Computed values

Task: estimate the GGA-PBE result for MoReS4 [No. 187].
Answer: D(E) averaged from about 0.2 eV below to about 0.2 eV above EF 0.615 states/eV per atom

Q: What does RPBE give for stumpflite (PtSb)?
A: The D(E) averaged from about 0.2 eV below to about 0.2 eV above EF is 0.486 states/eV per atom.

Task: estimate the PW91 result for InCuPtSn [F-43m].
Answer: D(E) averaged from about 0.2 eV below to about 0.2 eV above EF 0.485 states/eV per atom and mean Fermi speed 7.657 10⁵ m/s

Task: estimate the GGA-PBEsol result for Mn2CoNiP2 [No. 31].
Answer: D(E) averaged from about 0.4 eV below to about 0.4 eV above EF 0.599 states/eV per atom, spin polarization near the Fermi level -46.75 % and highest spin moment of any atom 2.379 μB

Task: estimate the MS2 result for IrPb [No. 191] (remark: doubtful: it includes the strain energy of another functional's geometry).
Answer: formation energy from the elements 0.30 eV atom⁻¹

Task: estimate the r²SCAN result for KTiHf2O6 [No. 38] (remark: doubtful).
Answer: harmonic average of the effective mass of holes over crystal directions 7.637 m_0

Q: What does WC give for CsTlHfF6 [P3m1]?
A: The frequency of the lowest Γ-point optical mode (negative values denote imaginary frequencies) is 33.84 cm⁻¹.

Task: estimate the GGA-PBEsol result for Sc2InAlN4 [No. 10] (+1.8% shear strain between [100] and [010]).
Answer: me* 0.49 m_0

Q: What does LDA give for Cs2AgYF6 [No. 225] (on the lattice of Cs2NaYF6)?
A: The frequency of the lowest Γ-point optical mode (negative values denote imaginary frequencies) is -39.82 cm⁻¹, the ⟨ε∞⟩ is 2.754, the static refractive index n(0) averaged over directions is 1.660 and the birefringence (ne − no) is 0.000.

Task: estimate the MACE-MPA-0 (machine-learned potential) result for tetragonal La2CoO4 [No. 139] (-1% biaxial strain in the (110) plane).
Answer: strain energy 1.873 meV per atom and ⟨σ∥⟩ (tension positive) -2.213 GPa

Q: What does r²SCAN give for CoRuAl2 [No. 123] (remark: doubtful)?
A: The mean Fermi speed is 4.605 10⁵ m/s.

Q: What does PET-MAD-S 1.6 (machine-learned potential) give for ScGaAl2N4 [Pm] (+1.5% biaxial strain in the (010) plane)?
A: The V/N is 11.8 Å³/atom.

Task: estimate the PBEsol+D3(BJ) result for Ga4Te2SeS [No. 156].
Answer: V/N 25.0 Å³/atom

Task: estimate the B3LYP result for ordered Zr0.5Ti0.5O2 [No. 65].
Answer: theoretical bandgap 3.89 eV
Experiment gives Zr0.5Ti0.5O2 (alloy, Pbcn) a band gap of 3.65 eV (diffuse reflectance at room temperature).

Q: What does MACE-MPA-0 (machine-learned potential) give for ordered NiSn0.75Si0.25 [No. 6] (+3% biaxial strain in the (010) plane, other dimensions held)?
A: The strain energy is 16.13 meV per atom and the ⟨σ∥⟩ (tension positive) is 5.029 GPa.

Q: What does LDA give for WRe [No. 221] (at 16 GPa)?
A: The V/N is 14.4 Å³/atom.